First-principles data

According to CAM-B3LYP, M'-type yttrium orthotantalate has a calculated Eg of 8.86 eV. Measurements on it find an optical gap of 5.1 eV (at an unstated temperature, from absorption and luminescence, on a powder).
At the DFT-r2SCAN level, Cs₂KRbTe₂Se₄ (Cm) shows a ΔHf of -1.00 eV/atom.
At the r²SCAN+rVV10 level, MgPt6Al (P4/mmm) shows a density of states within about 0.4 eV of the Fermi energy of 0.645 states/eV per atom.
At the DFT-r2SCAN level, the (010) surface plane of Cd₂Zn₃Se₂Te₃ (Cm) (slab thickness = 6.4 Å) shows an E_vac − E_VBM of 5.63 eV.
At the DFT-PBEsol level, the (110) surface plane of Y₂CoAl (P4/mmm) (slab thickness = 4.8 Å) shows a workfunction of 2.98 eV.
At the DFT-HSE06 level, the (001) surface plane of TiV₃ (P4/nmm) (slab thickness = 12.5 Å) (remark: doubtful: it includes the strain energy of another functional's geometry) shows an E_surf of 1.37 J/m2.
According to r²SCAN+rVV10, a substitutional As impurity at the Si site (site 7 of 7) in GeSi₁₃ (Cm) (1 out of 65) has an energy of substitution of 0.48 eV.
According to r²SCAN+D3(BJ)-ATM, Ba substituting for Sr (8-fold site) in Sr3SiO5 (I4/mcm) (1 in 12) (remark: doubtful: it includes the strain energy of another functional's geometry) has an energy of substitution of 0.63 eV.